Relaxed structures from a DFT study of interstitial P in Bi2Se3 (R-3m)

They can include metastable forms and reference structures, such as a clean host or a free molecule. Learned potentials proposed many of the starting structures, and made any amorphous part.

A periodic cell (Bi20PSe30, charge -3), relaxed in r2SCAN+rVV10:
51
Lattice="-10.3616 3.5894 0 -4.1447 -4.7858 -9.76 -6.217 -5.9823 9.76" pbc="T T T"
Bi -12.39 -2.624 -7.983
Bi -8.286 -2.348 -7.81
Se -14.488 -3.695 -6.378
Se -10.351 -3.692 -6.334
Se -12.457 -0.575 -6.336
Se -6.229 -3.573 -6.225
Se -8.437 -4.853 -3.609
Se -16.558 -4.818 -3.562
Se -12.492 -4.754 -3.533
Se -10.364 -1.161 -3.517
Se -6.159 -1.246 -3.491
Se -14.51 -1.135 -3.512
Bi -18.605 -5.961 -1.979
Bi -10.374 -6 -1.971
Bi -6.264 -5.983 -2.039
Bi -12.438 -2.389 -1.957
Bi -8.329 -2.44 -2.034
Bi -14.481 -5.959 -1.918
Bi -10.27 1.233 -1.87
Bi -4.222 -2.436 -1.838
Se -8.326 -7.165 -0.186
Se -14.675 -3.467 -0.196
Se -10.418 -3.651 -0.083
Se -6.297 -3.655 -0.067
Se -8.196 -0.229 -0.133
Se -12.203 0.061 -0.101
Se -16.572 -7.204 -0.05
Se -20.608 -7.137 -0.014
Se -12.487 -7.104 0.038
Se -4.146 0.008 0.071
Bi -14.353 -1.03 1.704
Bi -12.72 -4.669 1.821
Bi -10.277 -1.321 1.857
Bi -6.205 -1.305 1.926
Bi -1.968 -1.103 1.899
Bi -10.204 -8.235 2.193
Bi -8.314 -5.007 2.161
Bi -16.828 -4.682 2.179
Se -10.904 -5.67 3.448
Se -5.729 -5.69 3.374
Se -4.023 -2.356 3.405
Se -12.425 -2.279 3.359
Se -14.622 -5.933 3.529
Se -8.256 -2.423 3.55
P -8.326 -7.154 3.664
Se -14.387 -3.602 6.209
Se -6.265 -3.67 6.279
Se -10.285 -3.604 6.318
Se -8.265 -7.153 6.519
Bi -12.404 -4.755 7.812
Bi -8.258 -4.751 7.993

A periodic cell (Bi20PSe30, charge -1), relaxed in r2SCAN+rVV10 with forces of up to 0.12 eV/Å left:
51
Lattice="-10.3616 3.5894 0 -4.1447 -4.7858 -9.76 -6.217 -5.9823 9.76" pbc="T T T"
Bi -12.476 -2.467 -7.867
Bi -8.366 -2.377 -7.811
Se -14.509 -3.615 -6.287
Se -10.413 -3.602 -6.27
Se -6.276 -3.586 -6.282
Se -12.55 -0.133 -6.319
Se -16.619 -4.805 -3.513
Se -12.492 -4.81 -3.507
Se -8.379 -4.85 -3.493
Se -6.238 -1.267 -3.491
Se -14.619 -1.192 -3.483
Se -10.405 -1.229 -3.508
Bi -14.574 -6 -1.961
Bi -8.33 -2.44 -1.957
Bi -18.689 -6.021 -1.926
Bi -10.457 -5.981 -1.909
Bi -6.278 -6.002 -1.946
Bi -12.479 -2.409 -1.948
Bi -4.213 -2.427 -1.883
Bi -10.366 1.133 -1.904
Se -16.613 -7.259 -0.078
Se -10.507 -3.545 -0.077
Se -12.51 -7.189 0.016
Se -8.379 -7.236 -0.038
Se -14.616 -3.592 -0.018
Se -6.294 -3.646 0.046
Se -8.251 -0.087 -0.042
Se -12.34 0.011 -0.042
Se -4.156 -0.04 0.075
Bi -14.376 -1.119 1.787
Bi -10.448 -8.391 1.9
Bi -16.757 -4.808 1.945
Bi -12.56 -4.779 1.9
Bi -8.419 -4.829 1.93
Bi -10.292 -1.244 1.918
Bi -6.214 -1.238 1.932
Bi -2.045 -1.159 1.899
Se -10.539 -5.986 3.447
Se -12.336 -2.354 3.408
Se -4.053 -2.348 3.41
Se -14.589 -5.952 3.497
Se -8.269 -2.45 3.511
P -7.167 -6.453 3.615
Se -15.541 -1.985 4.043
Se -10.391 -3.624 6.266
Se -6.312 -3.588 6.337
Se -8.351 -7.253 6.356
Se -14.449 -3.709 6.352
Bi -12.436 -4.844 7.885
Bi -8.363 -4.8 7.856
Se -16.566 -2.388 9.717

A periodic cell (Bi20PSe30, charge +1), relaxed in r2SCAN+rVV10 with forces of up to 0.15 eV/Å left:
51
Lattice="-10.3616 3.5894 0 -4.1447 -4.7858 -9.76 -6.217 -5.9823 9.76" pbc="T T T"
Bi -12.388 -2.405 -7.736
Bi -8.265 -2.416 -7.741
Se -14.446 -3.58 -6.208
Se -10.407 -3.607 -6.202
Se -12.38 -0.002 -6.176
Se -6.056 -3.644 -6.092
Se -16.287 -4.63 -3.497
Se -8.301 -4.772 -3.446
Se -12.482 -4.733 -3.388
Se -14.507 -1.154 -3.404
Se -10.402 -1.23 -3.431
Se -6.226 -1.169 -3.387
Bi -10.414 -5.906 -1.878
Bi -6.209 -5.945 -1.911
Bi -8.317 -2.385 -1.868
Bi -4.167 -2.359 -1.853
Bi -10.426 1.163 -1.913
Bi -14.5 -5.981 -1.788
Bi -12.472 -2.361 -1.846
P -18.711 -6.043 -0.979
Se -10.303 -10.595 -0.156
Se -8.35 -7.471 -0.194
Se -12.405 -7.194 0.103
Se -14.521 -3.569 0.09
Se -10.383 -3.57 0.075
Se -6.25 -3.568 0.058
Se -8.337 0.002 0.096
Se -4.14 0.007 0.105
Se -12.459 0.051 0.082
Se -16.328 -7.27 0.264
Bi -14.511 -1.187 1.906
Bi -10.411 -1.174 1.941
Bi -6.243 -1.163 1.914
Bi -16.538 -4.842 2.021
Bi -12.454 -4.798 1.98
Bi -8.323 -4.748 2.002
Bi -10.371 -8.373 2.128
Bi -2.034 -1.173 2.09
Se -6.223 -5.937 3.518
Se -12.487 -2.375 3.522
Se -8.355 -2.419 3.458
Se -4.11 -2.329 3.522
Se -14.502 -5.981 3.55
Se -10.358 -5.954 3.58
Bi -14.662 -1.126 6.054
Se -6.719 -3.283 6.169
Se -8.322 -7.179 6.31
Se -14.543 -3.939 6.256
Se -10.513 -3.544 6.346
Bi -8.406 -4.737 7.838
Bi -12.456 -4.78 7.962

A periodic cell (Bi20PSe30, charge +3), relaxed in r2SCAN+rVV10 with forces of up to 0.27 eV/Å left:
51
Lattice="-10.3616 3.5894 0 -4.1447 -4.7858 -9.76 -6.217 -5.9823 9.76" pbc="T T T"
Bi -8.263 -2.457 -7.832
Bi -12.386 -2.348 -7.822
Se -10.335 -3.59 -6.274
Se -6.185 -3.594 -6.273
Se -14.499 -3.516 -6.28
Se -12.386 0.059 -6.295
Se -12.434 -4.814 -3.572
Se -14.516 -1.235 -3.596
Se -10.404 -1.184 -3.582
Se -6.234 -1.18 -3.568
Se -16.619 -4.806 -3.463
Se -8.314 -4.77 -3.55
Bi -12.49 -2.408 -2.082
Bi -8.348 -2.362 -2.058
Bi -4.177 -2.401 -2.058
Bi -14.485 -5.989 -2.013
Bi -6.245 -5.959 -2.005
Bi -10.488 1.183 -1.986
Bi -10.363 -5.933 -1.947
Bi -18.637 -5.875 -1.72
Se -12.373 0.052 -0.15
Se -14.505 -3.621 -0.123
Se -6.285 -3.545 -0.096
Se -4.163 -0.013 -0.131
Se -16.541 -7.191 0.003
Se -12.42 -7.168 -0.036
Se -8.263 -7.122 0.007
Se -8.373 0.006 0.047
Se -10.367 3.57 -0.013
Se -10.355 -3.578 0.05
Bi -14.542 -1.097 1.475
Bi -16.526 -4.903 1.838
Bi -12.515 -4.928 1.828
Bi -10.244 -1.02 1.843
Bi -10.335 -8.365 1.928
Bi -8.464 -4.623 1.857
Bi -6.203 -1.166 1.922
Bi -2.025 -1.166 1.93
Se -4.13 -2.474 3.345
Se -5.995 -5.95 3.354
Se -10.397 -5.94 3.439
Se -12.681 -2.403 3.383
Se -14.51 -6.057 3.455
Se -8.307 -2.301 3.463
P -14.497 -1.802 4.682
Se -8.299 -7.175 6.186
Se -10.33 -3.642 6.194
Se -6.156 -3.566 6.32
Se -14.487 -3.505 6.269
Bi -12.238 -4.832 7.781
Bi -8.232 -4.806 7.786

A periodic cell (Bi20PSe30, charge -2, atomic moments summing to 0.6 μB), relaxed in r2SCAN+rVV10 with forces of up to 0.11 eV/Å left:
51
Lattice="-10.3616 3.5894 0 -4.1447 -4.7858 -9.76 -6.217 -5.9823 9.76" pbc="T T T"
Bi -12.407 -2.614 -7.991
Bi -8.294 -2.369 -7.831
Se -14.495 -3.698 -6.376
Se -10.355 -3.685 -6.341
Se -12.468 -0.593 -6.3
Se -6.227 -3.59 -6.222
Se -8.423 -4.862 -3.601
Se -16.561 -4.823 -3.534
Se -12.469 -4.766 -3.506
Se -14.551 -1.193 -3.502
Se -10.37 -1.184 -3.537
Se -6.193 -1.236 -3.511
Bi -6.288 -6.005 -1.997
Bi -8.34 -2.447 -2.043
Bi -18.611 -5.957 -1.923
Bi -10.356 -5.994 -1.937
Bi -14.488 -5.946 -1.91
Bi -4.261 -2.463 -1.899
Bi -12.444 -2.395 -1.941
Bi -10.248 1.212 -1.943
Se -14.684 -3.478 -0.16
Se -8.233 -0.183 -0.182
Se -8.332 -7.166 -0.071
Se -10.395 -3.652 -0.062
Se -6.272 -3.616 -0.087
Se -12.215 0.09 -0.14
Se -16.56 -7.192 -0.015
Se -12.451 -7.191 0.022
Se -20.639 -7.143 -0.028
Se -4.132 0 0.033
Bi -14.348 -1.022 1.691
Bi -12.693 -4.664 1.791
Bi -10.292 -1.295 1.836
Bi -6.18 -1.272 1.906
Bi -1.963 -1.118 1.874
Bi -8.29 -4.962 2.245
Bi -10.243 -8.257 2.27
Bi -16.805 -4.723 2.267
Se -12.426 -2.293 3.335
Se -5.712 -5.675 3.378
Se -4.037 -2.343 3.394
Se -14.591 -5.941 3.518
Se -10.91 -5.67 3.453
Se -8.258 -2.4 3.533
P -8.317 -7.149 3.814
Se -14.372 -3.57 6.221
Se -8.282 -7.176 6.294
Se -10.295 -3.566 6.294
Se -6.229 -3.641 6.281
Bi -12.39 -4.75 7.808
Bi -8.257 -4.715 7.913

A periodic cell (Bi20PSe30, atomic moments summing to 0.7 μB), relaxed in r2SCAN+rVV10 with forces of up to 0.19 eV/Å left:
51
Lattice="-10.3616 3.5894 0 -4.1447 -4.7858 -9.76 -6.217 -5.9823 9.76" pbc="T T T"
Bi -12.473 -2.478 -7.863
Bi -8.355 -2.398 -7.807
Se -14.52 -3.61 -6.277
Se -10.407 -3.612 -6.267
Se -6.266 -3.589 -6.273
Se -12.548 -0.142 -6.3
Se -8.374 -4.851 -3.5
Se -16.638 -4.82 -3.504
Se -12.495 -4.817 -3.503
Se -6.234 -1.27 -3.508
Se -14.589 -1.222 -3.488
Se -10.402 -1.244 -3.501
Bi -14.58 -6.006 -1.957
Bi -12.489 -2.425 -1.957
Bi -8.317 -2.442 -1.972
Bi -18.691 -5.999 -1.897
Bi -10.444 -5.975 -1.9
Bi -6.294 -6.013 -1.943
Bi -4.203 -2.432 -1.936
Bi -10.343 1.138 -1.921
Se -16.622 -7.259 -0.064
Se -8.263 -0.077 -0.054
Se -12.504 -7.197 0.017
Se -8.36 -7.217 -0.008
Se -14.623 -3.6 -0.012
Se -10.458 -3.567 -0.027
Se -6.271 -3.646 0.029
Se -12.367 0.009 -0.039
Se -4.156 -0.045 0.047
Bi -14.362 -1.134 1.737
Bi -10.445 -8.397 1.899
Bi -12.565 -4.778 1.904
Bi -8.479 -4.767 1.948
Bi -10.308 -1.218 1.93
Bi -6.207 -1.238 1.928
Bi -2.046 -1.158 1.906
Bi -16.739 -4.884 1.958
Se -12.355 -2.355 3.408
Se -4.068 -2.373 3.396
Se -14.578 -5.97 3.511
Se -10.545 -5.969 3.455
Se -8.282 -2.423 3.519
P -7.163 -6.467 3.597
Se -15.615 -1.931 4.058
Se -8.307 -7.218 6.29
Se -14.46 -3.68 6.34
Se -10.39 -3.616 6.271
Se -6.308 -3.565 6.351
Bi -12.429 -4.845 7.87
Bi -8.348 -4.779 7.864
Se -6.222 -5.983 9.734

A periodic cell (Bi20PSe30, charge +2, atomic moments summing to 0.6 μB), relaxed in r2SCAN+rVV10 with forces of up to 0.10 eV/Å left:
51
Lattice="-10.3616 3.5894 0 -4.1447 -4.7858 -9.76 -6.217 -5.9823 9.76" pbc="T T T"
Bi -12.412 -2.366 -7.836
Bi -8.264 -2.443 -7.838
Se -10.346 -3.581 -6.289
Se -6.186 -3.581 -6.28
Se -14.507 -3.536 -6.275
Se -12.385 0.044 -6.302
Se -12.438 -4.805 -3.566
Se -8.306 -4.787 -3.556
Se -14.496 -1.208 -3.584
Se -10.389 -1.177 -3.568
Se -6.223 -1.175 -3.569
Se -16.599 -4.79 -3.475
Bi -12.462 -2.405 -2.063
Bi -8.328 -2.367 -2.058
Bi -4.148 -2.377 -2.067
Bi -14.502 -5.978 -2.016
Bi -6.231 -5.961 -2.013
Bi -10.368 -5.939 -1.954
Bi -10.438 1.167 -1.934
Bi -18.655 -5.905 -1.766
Se -14.495 -3.603 -0.102
Se -6.261 -3.538 -0.102
Se -12.392 0.046 -0.114
Se -4.16 -0.018 -0.078
Se -16.557 -7.174 0.004
Se -12.414 -7.15 -0.02
Se -8.266 -7.145 -0.025
Se -10.34 -3.573 0.001
Se -8.37 0.005 0.008
Bi -14.525 -1.077 1.482
Bi -16.532 -4.888 1.835
Bi -12.481 -4.904 1.829
Bi -10.328 -8.363 1.922
Bi -8.414 -4.638 1.855
Bi -6.206 -1.167 1.91
Bi -2.04 -1.161 1.922
Bi -10.287 -1.065 1.889
Se -4.141 -2.433 3.347
Se -14.499 -6.026 3.443
Se -6.052 -5.95 3.351
Se -10.362 -5.935 3.433
Se -12.643 -2.386 3.376
Se -8.309 -2.326 3.466
P -14.521 -1.908 4.644
Se -8.266 -7.149 6.2
Se -10.373 -3.613 6.215
Se -14.509 -3.594 6.302
Se -6.191 -3.568 6.31
Bi -12.308 -4.855 7.823
Bi -8.268 -4.785 7.764
Se -6.224 -5.969 9.74

A periodic cell (Bi20PSe30, charge +5), relaxed in r2SCAN+rVV10:
51
Lattice="-10.3616 3.5894 0 -4.1447 -4.7858 -9.76 -6.217 -5.9823 9.76" pbc="T T T"
Se -4.153 -4.787 -9.748
Bi -12.424 -2.587 -7.929
Bi -8.312 -2.444 -7.817
Se -14.449 -3.561 -6.25
Se -10.372 -3.614 -6.268
Se -6.183 -3.537 -6.297
Se -12.463 0.242 -6.167
Se -16.621 -4.817 -3.572
Se -8.289 -4.793 -3.584
Se -12.458 -4.765 -3.534
Se -14.532 -1.226 -3.507
Se -10.331 -1.198 -3.5
Se -6.239 -1.234 -3.492
Bi -14.56 -5.949 -2.052
Bi -18.674 -5.962 -1.961
Bi -10.382 -5.953 -1.988
Bi -6.301 -6.017 -2.047
Bi -8.308 -2.475 -2.003
Bi -12.453 -2.372 -2.029
Bi -4.331 -2.484 -1.854
Bi -10.121 1.108 -1.877
Se -8.293 -7.169 -0.058
Se -16.592 -7.181 -0.013
Se -12.434 -7.148 -0.018
Se -6.199 -3.632 -0.02
Se -4.12 -0.037 -0.018
Se -14.462 -3.603 0.101
Se -10.367 -3.569 0.057
Se -12.489 -0.043 0.109
Se -8.272 0.026 0.055
Bi -10.481 -8.451 1.686
Bi -16.53 -4.894 1.691
Bi -8.329 -4.639 1.73
Bi -12.622 -4.671 1.88
Bi -14.319 -1.037 1.881
Bi -10.333 -1.216 2.043
Bi -6.105 -1.222 2.012
Bi -2.021 -1.162 1.979
Se -14.569 -5.972 3.423
Se -12.462 -2.385 3.516
Se -8.241 -2.422 3.488
Se -10.117 -6.088 3.597
Se -6.435 -6.13 3.599
Se -4.075 -2.367 3.554
P -8.272 -7.178 4.229
Se -10.353 -3.566 6.227
Se -14.479 -3.659 6.291
Se -6.239 -3.549 6.261
Se -8.27 -7.187 6.452
Bi -12.329 -4.815 7.81
Bi -8.306 -4.556 7.898

A periodic cell (Bi20PSe30, charge +4, atomic moments summing to 0.7 μB), relaxed in r2SCAN+rVV10 with forces of up to 0.17 eV/Å left:
51
Lattice="-10.3616 3.5894 0 -4.1447 -4.7858 -9.76 -6.217 -5.9823 9.76" pbc="T T T"
Bi -12.418 -2.535 -7.877
Bi -8.305 -2.427 -7.812
Se -10.36 -3.604 -6.25
Se -6.186 -3.547 -6.293
Se -14.464 -3.561 -6.246
Se -12.445 0.161 -6.249
Se -16.614 -4.81 -3.553
Se -8.283 -4.793 -3.565
Se -12.456 -4.776 -3.537
Se -14.531 -1.209 -3.507
Se -10.333 -1.197 -3.503
Se -6.229 -1.226 -3.495
Bi -18.671 -5.972 -1.961
Bi -14.548 -5.955 -2.032
Bi -10.375 -5.957 -1.99
Bi -6.276 -6.009 -2.02
Bi -8.302 -2.45 -1.991
Bi -12.451 -2.377 -2.027
Bi -4.308 -2.467 -1.845
Bi -10.143 1.098 -1.841
Se -8.299 -7.17 -0.056
Se -16.59 -7.186 -0.016
Se -12.444 -7.148 -0.017
Se -10.375 -3.564 0.03
Se -6.197 -3.62 -0.013
Se -4.134 -0.033 0
Se -10.362 3.574 0.008
Se -14.461 -3.598 0.054
Se -12.488 -0.05 0.089
Se -8.263 0.011 0.057
Bi -10.463 -8.442 1.714
Bi -16.522 -4.871 1.696
Bi -8.339 -4.655 1.74
Bi -12.567 -4.685 1.899
Bi -14.35 -1.075 1.892
Bi -10.334 -1.203 2.022
Bi -6.124 -1.213 2.017
Bi -2.031 -1.169 1.969
Se -14.551 -5.959 3.427
Se -6.391 -6.096 3.541
Se -10.222 -6.035 3.506
Se -12.451 -2.388 3.515
Se -8.259 -2.421 3.489
Se -4.083 -2.382 3.544
P -8.286 -7.169 4.211
Se -10.355 -3.584 6.236
Se -14.499 -3.661 6.296
Se -6.245 -3.567 6.262
Se -8.251 -7.201 6.489
Bi -12.35 -4.811 7.813
Bi -8.304 -4.588 7.909

A periodic cell (Bi20PSe30, charge +3), relaxed in r2SCAN+rVV10 with forces of up to 0.29 eV/Å left:
51
Lattice="-10.3616 3.5894 0 -4.1447 -4.7858 -9.76 -6.217 -5.9823 9.76" pbc="T T T"
Bi -12.48 -2.47 -7.823
Bi -8.415 -2.268 -7.805
Se -12.554 0.002 -6.38
Se -6.1 -3.485 -6.299
Se -14.498 -3.653 -6.213
Se -10.379 -3.558 -6.23
P -4.568 -2.477 -4.827
Se -8.31 -4.86 -3.476
Se -16.614 -4.775 -3.499
Se -12.454 -4.77 -3.511
Se -10.353 -1.265 -3.487
Se -6.07 -1.31 -3.406
Se -14.595 -0.98 -3.421
Bi -18.697 -5.978 -2.002
Bi -10.41 -6.031 -1.965
Bi -14.528 -5.933 -1.953
Bi -12.363 -2.438 -1.961
Bi -6.257 -5.997 -1.909
Bi -8.353 -2.531 -1.862
Bi -10.295 1.137 -1.918
Bi -4.093 -2.354 -1.525
Se -8.264 -7.135 -0.052
Se -10.39 -3.574 -0.1
Se -16.583 -7.239 0.029
Se -12.509 -7.148 -0.015
Se -8.271 -0.034 -0.001
Se -10.376 3.517 -0.027
Se -6.298 -3.656 0.129
Se -14.546 -3.586 0.089
Se -12.393 -0.012 0.138
Se -4.129 0.061 0.123
Bi -10.336 -8.378 1.605
Bi -12.516 -4.804 2
Bi -8.265 -4.779 1.998
Bi -16.611 -4.697 1.97
Bi -2.02 -1.351 1.955
Bi -10.301 -1.26 2.03
Bi -14.49 -1.234 2.03
Bi -6.191 -1.188 2.014
Se -10.413 -6.154 3.46
Se -4.118 -2.385 3.537
Se -6.277 -5.973 3.567
Se -14.565 -5.913 3.559
Se -12.41 -2.424 3.554
Se -8.257 -2.421 3.573
Se -6.254 -3.652 6.247
Se -14.482 -3.618 6.29
Se -10.376 -3.564 6.307
Se -8.39 -7.249 6.438
Bi -8.321 -4.778 7.865
Bi -12.391 -4.663 7.94

A periodic cell (Bi20PSe30, charge +3), relaxed in r2SCAN+rVV10:
51
Lattice="-10.3616 3.5894 0 -4.1447 -4.7858 -9.76 -6.217 -5.9823 9.76" pbc="T T T"
Bi -12.479 -2.473 -7.873
Bi -8.368 -2.294 -7.81
Se -6.035 -3.476 -6.354
Se -12.629 0.056 -6.364
Se -14.492 -3.638 -6.258
Se -10.379 -3.553 -6.259
P -4.172 -2.396 -4.884
Se -16.613 -4.773 -3.535
Se -12.457 -4.758 -3.529
Se -8.267 -4.838 -3.526
Se -10.332 -1.27 -3.536
Se -6.006 -1.261 -3.414
Se -14.51 -0.988 -3.441
Bi -18.678 -6.001 -2.01
Bi -10.395 -5.996 -2.001
Bi -6.245 -5.998 -1.959
Bi -14.544 -5.932 -1.984
Bi -12.35 -2.4 -1.984
Bi -10.279 1.104 -1.961
Bi -8.292 -2.511 -1.935
Bi -4.122 -2.373 -1.542
Se -12.5 -7.168 -0.091
Se -8.217 -7.122 -0.101
Se -10.33 -3.571 -0.12
Se -10.378 3.516 -0.079
Se -16.57 -7.219 0.028
Se -8.284 0.031 -0.038
Se -14.531 -3.604 0.106
Se -6.282 -3.647 0.092
Se -12.36 -0.005 0.091
Se -4.118 0.072 0.075
Bi -10.369 -8.392 1.535
Bi -16.576 -4.672 1.931
Bi -2.018 -1.256 1.944
Bi -12.512 -4.784 1.974
Bi -8.251 -4.768 1.95
Bi -14.467 -1.189 1.995
Bi -10.311 -1.247 1.978
Bi -6.185 -1.178 1.999
Se -10.357 -6.186 3.431
Se -14.531 -5.908 3.529
Se -6.237 -5.936 3.521
Se -12.401 -2.422 3.52
Se -8.246 -2.407 3.53
Se -4.119 -2.349 3.516
Se -6.232 -3.637 6.234
Se -14.478 -3.626 6.251
Se -10.366 -3.543 6.254
Se -8.455 -7.286 6.356
Bi -8.332 -4.74 7.809
Bi -12.378 -4.702 7.869

A periodic cell (Bi20PSe30, charge +2, atomic moments summing to 0.6 μB), relaxed in r2SCAN+rVV10 with forces of up to 0.21 eV/Å left:
51
Lattice="-10.3616 3.5894 0 -4.1447 -4.7858 -9.76 -6.217 -5.9823 9.76" pbc="T T T"
Bi -8.303 -2.409 -7.884
Bi -12.427 -2.378 -7.778
Se -6.261 -3.671 -6.357
Se -14.507 -3.535 -6.238
Se -10.337 -3.51 -6.228
Se -12.455 0.036 -6.245
Se -6.162 -1.91 -3.652
Se -12.421 -4.758 -3.49
Se -16.59 -4.726 -3.472
Se -10.347 -1.149 -3.461
Se -8.336 -4.766 -3.428
Se -14.481 -1.202 -3.419
Bi -10.393 -5.968 -1.911
Bi -6.257 -5.953 -1.914
Bi -18.673 -5.86 -1.891
Bi -14.491 -5.858 -1.902
Bi -12.427 -2.391 -1.919
Bi -10.312 1.226 -1.886
Bi -8.415 -2.395 -1.82
Bi -3.962 -2.429 -1.832
Se -10.347 -10.684 0.045
Se -16.588 -7.179 -0.047
Se -12.445 -7.152 0.02
Se -10.324 -3.555 0.038
Se -12.409 -0.043 0.014
Se -8.264 0.048 0.008
Se -4.172 0.041 -0.004
Se -8.317 -7.11 0.074
Se -14.517 -3.512 0.051
Se -6.309 -3.595 0.158
Bi -12.502 -4.693 1.827
Bi -10.412 -8.451 1.923
Bi -2.075 -1.231 1.898
Bi -16.675 -4.701 1.959
Bi -8.167 -4.64 1.972
Bi -14.467 -1.158 2.028
Bi -10.308 -1.151 2.002
Bi -6.174 -1.119 2
Se -14.489 -5.92 3.46
Se -6.201 -5.944 3.547
Se -12.405 -2.38 3.52
Se -4.117 -2.332 3.538
Se -8.236 -2.305 3.558
Se -10.597 -5.997 3.681
P -12.372 -5.876 5.154
Se -8.302 -7.18 6.317
Se -14.547 -3.461 6.334
Se -6.236 -3.548 6.284
Se -10.307 -3.431 6.334
Bi -12.403 -4.572 7.828
Bi -8.283 -4.726 7.865

A periodic cell (Bi20PSe30, charge +1), relaxed in r2SCAN+rVV10 with forces of up to 0.14 eV/Å left:
51
Lattice="-10.3616 3.5894 0 -4.1447 -4.7858 -9.76 -6.217 -5.9823 9.76" pbc="T T T"
Bi -12.458 -2.42 -7.772
Bi -8.252 -2.451 -7.724
Se -14.549 -3.588 -6.219
Se -10.378 -3.614 -6.235
Se -6.176 -3.642 -6.227
Se -12.442 -0.041 -6.211
Se -6.259 -1.206 -3.451
Se -12.417 -4.85 -3.432
Se -16.492 -4.85 -3.375
Se -8.312 -4.757 -3.392
Se -14.55 -1.243 -3.449
Se -10.393 -1.233 -3.443
Bi -6.222 -6.014 -1.859
Bi -12.483 -2.414 -1.913
Bi -8.313 -2.382 -1.885
Bi -10.383 1.184 -1.908
Bi -18.518 -6.068 -1.761
Bi -14.438 -6 -1.845
Bi -10.346 -5.916 -1.772
Bi -4.236 -2.483 -1.842
Se -10.399 -3.64 0.03
Se -12.531 -0.049 0.025
Se -8.368 0.034 0.031
Se -4.169 0.005 -0.014
Se -12.401 -7.241 0.059
Se -8.269 -7.197 0.087
Se -14.534 -3.612 0.06
Se -6.278 -3.643 0.068
Se -16.526 -7.143 0.176
Bi -10.361 -8.389 1.944
Bi -8.369 -4.767 1.939
Bi -2.013 -1.159 1.866
Bi -14.458 -1.135 1.94
Bi -6.231 -1.142 1.866
Bi -16.582 -4.912 2.047
Bi -12.471 -4.823 1.979
Bi -10.399 -1.145 2.007
Se -4.094 -2.269 3.364
Se -10.393 -6.004 3.518
Se -12.451 -2.378 3.519
Se -8.34 -2.337 3.473
Se -14.507 -6.035 3.572
Se -6.308 -5.855 3.705
P -7.173 -4.286 5.268
Se -5.366 -3.293 6.079
Se -8.428 -7.36 6.303
Se -14.552 -3.609 6.319
Se -10.471 -3.643 6.335
Bi -8.349 -4.946 7.697
Bi -12.491 -4.844 7.873
Se -16.545 -2.382 9.732

A periodic cell (Bi20PSe30, charge +1), relaxed in r2SCAN+rVV10 with forces of up to 0.18 eV/Å left:
51
Lattice="-10.3616 3.5894 0 -4.1447 -4.7858 -9.76 -6.217 -5.9823 9.76" pbc="T T T"
Bi -8.254 -2.378 -7.812
Bi -12.355 -2.348 -7.846
Se -14.336 -3.564 -6.282
Se -10.309 -3.562 -6.262
Se -6.102 -3.441 -6.262
Se -12.406 0.013 -6.258
P -7.187 -6.486 -5.195
Se -16.553 -4.765 -3.491
Se -12.399 -4.813 -3.485
Se -8.224 -4.817 -3.537
Se -14.475 -1.186 -3.45
Se -10.346 -1.171 -3.493
Se -6.199 -1.187 -3.467
Bi -14.47 -6.043 -2.005
Bi -10.385 1.221 -1.964
Bi -10.396 -6.025 -1.887
Bi -12.399 -2.38 -1.921
Bi -4.135 -2.399 -1.88
Bi -8.289 -2.32 -1.947
Bi -18.651 -6.05 -1.847
Bi -6.15 -5.964 -1.841
Se -20.648 -7.177 0.024
Se -16.491 -7.188 -0.001
Se -12.386 -7.124 -0.004
Se -8.229 -7.143 0
Se -14.469 -3.57 0.019
Se -10.331 -3.587 0.017
Se -6.215 -3.588 0.011
Se -12.444 0.021 0.024
Se -8.288 -0.022 -0.035
Se -4.167 -0.034 0.095
Bi -14.499 -1.314 1.85
Bi -10.282 -8.322 1.902
Bi -16.556 -4.809 1.946
Bi -8.268 -4.777 1.94
Bi -10.379 -1.208 1.924
Bi -6.322 -1.123 1.867
Bi -12.388 -4.792 1.988
Bi -1.941 -1.1 2.089
Se -14.48 -5.967 3.508
Se -10.321 -5.975 3.509
Se -6.192 -6.033 3.469
Se -12.424 -2.365 3.503
Se -8.339 -2.366 3.476
Se -4.836 -2.719 3.768
Se -8.301 -7.166 6.301
Se -14.5 -3.597 6.291
Se -10.313 -3.624 6.277
Se -6.288 -3.709 6.445
Bi -12.406 -4.787 7.84
Bi -8.327 -4.835 7.951

A periodic cell (Bi20PSe30, atomic moments summing to 0.6 μB), relaxed in r2SCAN+rVV10 with forces of up to 0.21 eV/Å left:
51
Lattice="-10.3616 3.5894 0 -4.1447 -4.7858 -9.76 -6.217 -5.9823 9.76" pbc="T T T"
Se -14.449 -1.215 -9.752
Bi -12.368 -2.35 -7.859
Bi -8.262 -2.422 -7.817
Se -14.483 -3.569 -6.335
Se -10.331 -3.614 -6.273
Se -6.188 -3.63 -6.274
Se -12.338 -0.011 -6.258
P -15.315 -5.435 -4.268
Se -17.232 -4.419 -3.731
Se -8.287 -4.745 -3.469
Se -14.484 -1.23 -3.508
Se -10.347 -1.216 -3.516
Se -6.209 -1.215 -3.515
Se -12.291 -4.866 -3.416
Bi -4.126 -2.396 -1.973
Bi -10.338 1.171 -1.976
Bi -14.37 -6.082 -1.883
Bi -18.716 -6.035 -1.882
Bi -10.281 -6.015 -1.876
Bi -6.214 -5.884 -1.901
Bi -12.412 -2.411 -1.928
Bi -8.292 -2.358 -1.947
Se -14.485 -3.606 -0.059
Se -12.41 -0.012 -0.056
Se -16.536 -7.199 -0.017
Se -8.21 -7.217 0.039
Se -10.33 -3.598 -0.011
Se -6.216 -3.59 -0.031
Se -8.298 0.042 -0.043
Se -4.153 -0.017 -0.026
Se -12.293 -7.276 0.059
Bi -14.503 -1.232 1.846
Bi -16.546 -4.803 1.935
Bi -12.436 -4.836 1.886
Bi -8.274 -4.805 1.936
Bi -10.33 -1.206 1.877
Bi -6.232 -1.166 1.862
Bi -2.053 -1.188 1.87
Bi -10.335 -8.377 1.966
Se -4.181 -2.361 3.336
Se -12.426 -2.409 3.407
Se -14.45 -6.006 3.485
Se -10.35 -5.959 3.485
Se -6.166 -5.976 3.471
Se -8.276 -2.389 3.455
Se -8.272 -7.206 6.237
Se -14.479 -3.586 6.245
Se -10.272 -3.686 6.32
Se -6.241 -3.635 6.302
Bi -8.257 -4.862 7.845
Bi -12.42 -4.805 7.82
